Computed values

At the r2SCAN+U level, CdFeIn4O8 (F-43m) shows a V/N of 13.5 Å³/atom.
At the r2SCAN meta-GGA level, MnBe2B2 (I4/mmm) shows a V/N of 7.9 Å³/atom.
At the DFT (PBE) level, CaGeN2 (R-3m) shows a V/N of 11.6 Å³/atom.
According to DFT (PBE), LiLa2NbO6 (P21/c) has a V/N of 13.2 Å³/atom.
According to DFT (PBE), Cs2LiInSb2 (Ibam) has a V/N of 38.2 Å³/atom.
According to r2SCAN meta-GGA, RbFeF4 (P4/mmm) has a V/N of 16.1 Å³/atom. Experimentally, RbFeF4 (Pbcm) has a volume of 15.30 Å³/atom (diffraction).
According to r2SCAN+rVV10, Sr2RuO3Cl (P4/nmm) has a V/N of 15.8 Å³/atom.
At the DFT (PBE) level, EuHfO3 (R-3c) shows a V/N of 13.9 Å³/atom.
According to r2SCAN meta-GGA, Sc2Rh3Ge5 (Cmc21) has a V/N of 16.4 Å³/atom.
At the r2SCAN meta-GGA level, Mn2Ni3Ge3 (P63/mcm) (without spin polarization) shows a V/N of 12.4 Å³/atom.
According to r2SCAN+rVV10, Ba2MgCl6 (Fm-3m) has a V/N of 24.9 Å³/atom.
According to r2SCAN meta-GGA, CeRhAl4Si2 (P4/mmm) has a V/N of 17.8 Å³/atom.
At the r2SCAN meta-GGA level, NaPdPt (Cmcm) shows a V/N of 17.7 Å³/atom.
According to r2SCAN meta-GGA, Fe4O5 (Cmcm) has a V/N of 9.8 Å³/atom. When it is measured, the volume is 9.94 Å³/atom (diffraction).
At the r2SCAN meta-GGA level, Pb3(AsO4)2 (R-3m) shows a V/N of 14.5 Å³/atom. As measured, Pb3(AsO4)2 (P21/c) has a volume of 15.04 Å³/atom (diffraction).
At the r2SCAN meta-GGA level, TiV2Ni4Pt3 (Cm) shows a V/N of 12.9 Å³/atom.
At the DFT (PBE) level, Ti2CSb2 (P63/mmc) shows a V/N of 20.5 Å³/atom.
At the r2SCAN meta-GGA level, MnCr2VSe6 (R-3) shows a V/N of 21.0 Å³/atom.
At the optB86b-vdW level, Lu2SnBr8 (P2) shows a V/N of 33.1 Å³/atom.
According to r2SCAN meta-GGA, Ti4VOs2Cu (P4/mmm) has a V/N of 14.7 Å³/atom.
At the r2SCAN meta-GGA level, BeIn2S4 (I-42m) shows a V/N of 22.8 Å³/atom.
According to r2SCAN meta-GGA, LaIrI (P4/nmm) has a V/N of 30.8 Å³/atom.
According to r2SCAN+rVV10, LaZn3P3 (R3m) has a V/N of 20.2 Å³/atom.
According to r2SCAN+rVV10, SrEuMgH6 (P3m1) has a V/N of 11.6 Å³/atom.
According to r2SCAN meta-GGA, Bi2Ge2Te5 (P3m1) has a V/N of 32.4 Å³/atom.
According to r2SCAN+D4, cubic NO2 (Im-3) has a V/N of 12.7 Å³/atom. When it is measured, the volume is 12.94 Å³/atom (100 K, diffraction).
At the r2SCAN+U level, NiVReO7 (R3) shows a V/N of 17.4 Å³/atom.
At the r2SCAN+rVV10 level, AcSnN (C2/m) shows a V/N of 25.4 Å³/atom.
According to r2SCAN meta-GGA, LiTa3N4 (Pnnm) has a V/N of 10.1 Å³/atom.
According to r2SCAN meta-GGA, Li2BeCl4 (Fd-3m) has a V/N of 17.6 Å³/atom.
At the r2SCAN meta-GGA level, BaCuFeS3 (C2221) shows a V/N of 22.2 Å³/atom.
At the r2SCAN+U level, Cs9Ni8O17 (P1) shows a V/N of 22.1 Å³/atom.